Calculated properties

B2NP in Pmm2 was studied in PBE, where its calculated band gap equals 1.32 eV.

MgZnO2 in Pmmn was studied in HSE06@PBE, where its calculated band gap equals 3.67 eV. In the lab, Mg0.5Zn0.5O (alloy) shows a band gap of 4.5 eV (film).

Within PBE, Fe4SnSi3 in R3 (-0.5% uniaxial strain along [0001]) is found to have a calculated band gap of 0.00 eV.

Nb2LiKO6 in R32 (pressurized to 16 GPa) was studied in HSE06@PBE, where its calculated band gap equals 4.03 eV.

Within PBE, Mg2AsF in R3m is found to have a calculated band gap of 0.99 eV.

Within r2SCAN, chalcopyrite AgInSe2 in I-42d is found to have a calculated band gap of 0.37 eV. Experimentally, it has a band gap of 1.24 eV (chalcopyrite).

Hf3Ge in Pm-3n (on the lattice of Nb3Ge) was studied in LDA, where its calculated band gap equals 0.00 eV. Experimentally, unstrained Hf3Ge (P42/n) has a band gap of 0 eV (metallic, no gap).

HfSi2O6 in C222 (-1.6% biaxial strain in the (100) plane) was studied in r2SCAN, where its calculated band gap equals 5.45 eV.

Within GW (G0W0@PBE), LiF in Fm-3m (at 2.5 GPa) is found to have a calculated band gap of 14.05 eV. In the lab, LiF (Fm-3m) at ambient pressure shows a band gap of 13.7 eV (single crystal, optical absorption).

Within mBJ, Pb2ZrSnO6 in Pmm2 (-0.75% uniaxial strain along [100]) is found to have a calculated band gap of 3.66 eV.

Within GW (G0W0@PBE), In2SeS in R3m is found to have a calculated band gap of 1.20 eV.

2H-WSe2 (uniaxially strained by -1% along [1-100]) was studied in HSE06@PBE, where its calculated band gap equals 1.27 eV. When unstrained WSe2 (layer-type, P63/mmc) is measured, the band gap is 1.2 eV.

CaSe2 in I4/mmm was studied in PBE+D3(BJ), where its calculated band gap equals 0.16 eV.

Zn3MgSe2Te2 in P3m1 (+2.4% equibiaxial strain in (0001), other strain components zero) was studied in PBEsol, where its calculated band gap equals 0.62 eV.

Within HSEsol, α-GaN is found to have a calculated band gap of 3.19 eV. As measured, it has a band gap of 3.44 eV (direct).

SnHfS2Se2 in Pm (+1.6% (100) biaxial strain) was studied in LDA+SOC, where its calculated band gap equals 0.00 eV.

A two-dimensional structure of InCl was studied in PBEsol, where its calculated band gap equals 2.70 eV.

Cd2SSe in P3m1 was studied in GW (G0W0@PBEsol), where its calculated band gap equals 1.47 eV.

Within PBE0@PBE, a two-dimensional structure of Ga4TeSeS2 (in-plane εxx = εyy = +4%) is found to have a calculated band gap of 2.56 eV.

ordered GaP0.5As0.5 in P3m1 was studied in GW (G0W0@PBE), where its calculated band gap equals 1.19 eV. In experiments on GaP0.5As0.5 (alloy, F-43m), the band gap is 2.0 eV (300 K).

MoVO5 in I4mm was studied in LDA, where its calculated band gap equals 0.00 eV. Experiment gives MoVO5 (P4/n) an optical gap of 0.9 eV (direct allowed extrapolation, lower of two edges, photoacoustic spectroscopy).

pyrite-type IrS2 was studied in optB88-vdW, where its calculated band gap equals 0.00 eV. As measured, IrS2 (Pnma) has an optical gap of 0.9 eV (298 K).

AlScO3 in R3m (uniaxially strained by +1% along [11-20]) was studied in PBEsol, where its calculated band gap equals 4.06 eV.

A-type Sc2O3 was studied in r2SCAN, where its calculated band gap equals 3.89 eV. In experiments on Sc2O3 (cubic, Ia-3), the band gap is 6.0 eV.